DFT results

With PBEsol, we obtain for Fe5 Sn1 (space group P-3m1) ((0001)-plane biaxial strain: -3%) a volume of 12 Å³/atom.
Calculations on PbGe3 (space group I-42d) with r²SCAN yield a volume of 27 Å³/atom.
With MACE-MPA-0 (machine-learned potential), we obtain for Ge2 Nb2 Ta1 V1 (space group Immm) a volume of 16 Å³/atom.
With PET-MAD-S 1.6 (machine-learned potential), we obtain for Au1 Bi3 Co1 Cu1 (space group P-3m1) a volume of 22 Å³/atom.
Calculations on Ni1 O3 Sr1 (space group P63mc) with AM05 yield a volume of 12 Å³/atom.
With r²SCAN, we obtain for Al1 Ga3 N3 P1 (space group R3m) a volume of 13 Å³/atom.
Calculations on Ge2 O6 Pb1 Sr1 (space group Fm-3m) (-1.5% [111] uniaxial strain) with PBEsol yield a volume of 11 Å³/atom.
Calculations on CdZnHfSe4 (space group I-4) with PET-OMat-S (machine-learned potential) yield a volume of 29 Å³/atom.
With SevenNet-0 (machine-learned potential), we obtain for Au2 In2 Sb1 (space group P-3m1) ((0001)-plane biaxial strain: -2%) a volume of 24 Å³/atom.
Calculations on Al1 Au2 La1 O4 (space group C2/m) with r²SCAN yield a volume of 15 Å³/atom.
Calculations on Ag6 Ca1 La2 (space group P6/mmm) (-2.4% [11-20] uniaxial strain) with PBEsol yield a volume of 23 Å³/atom.
With PET-OMAD-S (machine-learned potential), we obtain for Ag12 Cu1 In3 (space group P4/mmm) (+2.4% [110] uniaxial strain) a volume of 17 Å³/atom.
With r²SCAN, we obtain for Cd5 Hg1 S1 Te5 (space group Pmm2) a volume of 33 Å³/atom.
With PBEsol, we obtain for Au1 Cu1 Sb2 Sr4 (space group P4/mmm) a volume of 29 Å³/atom.
With r²SCAN, we obtain for Sr4Mg4Ga3Sn (space group Pm) a volume of 28 Å³/atom.
Calculations on Hf3 S1 Se2 Te3 (space group P3m1) ((0001)-plane biaxial strain: +0.8%) with rev-vdW-DF2 yield a volume of 27 Å³/atom.
With optB88-vdW, we obtain for Ba1 Cu2 O2 (space group I41/amd) a volume of 17 Å³/atom. Measurements on Ba1 Cu2 O2 (I41/amd) find a volume of 16.48 Å³/atom (diffraction).
With SevenNet-l3i5 (machine-learned potential), we obtain for Al2 Cu3 Zn1 (space group Imma) (remark: doubtful: it relaxed to a cell whose proportions differ from the given one's by over 8%) a volume of 13 Å³/atom.
With PBEsol, we obtain for C1 Sb1 V6 (space group R-3) a volume of 13 Å³/atom.
With rVV10, we obtain for C5H12Cl2N4OZn (space group P-1) (at 3 GPa) a volume of 9 Å³/atom. Experiment gives C5H12Cl2N4OZn (P-1) at ambient pressure a volume of 11.14 Å³/atom (100 K, diffraction).
Calculations on S1 Sn1 Sr3 (space group Pm-3m) with PBEsol yield a volume of 35 Å³/atom.
Calculations on Cr2 Ru1 (space group Fd-3m) (P = 3 GPa) with r²SCAN yield a volume of 12 Å³/atom.
With CHGNet 0.3.0 (machine-learned potential), we obtain for Ag1 Ga3 Pd1 Rh1 Y3 (space group P-6) (+0.75% [11-20] uniaxial strain) a volume of 20 Å³/atom.
With SCAN, we obtain for Rb3 Ta1 Te4 (space group I-43m) a volume of 43 Å³/atom.
With r²SCAN, we obtain for ordered Cd0.4Hg0.2Mg0.4S0.8Se0.2 (space group C2) (C2 atomic arrangement with 56% mixed pairs) a volume of 20 Å³/atom.
Calculations on Co1 Fe1 V8 Zn2 (space group I4/mmm) with PBEsol yield a volume of 13 Å³/atom.
With PET-OMat-S (machine-learned potential), we obtain for I5 In4 Na1 (space group R-3m) a volume of 42 Å³/atom.
With LDA, we obtain for β-O a volume of 14 Å³/atom.
Calculations on Ga1 Ge1 Na1 O4 (space group I-4) with PBEsol+D3 yield a volume of 14 Å³/atom.
Calculations on Hf1 Ir2 Sc1 (space group Fm-3m) with LDA yield a volume of 16 Å³/atom.
Calculations on Al1 C1 Nb1 Ti1 (space group P-3m1) with PET-OMat-S (machine-learned potential) yield a volume of 14 Å³/atom.
With rVV10, we obtain for As1 S2 Sb2 (space group C2/m) ((001)-plane biaxial strain: +2.25%) a volume of 26 Å³/atom. Experimentally, unstrained As1 S2 Sb2 (C2/m) has a volume of 24.04 Å³/atom (diffraction).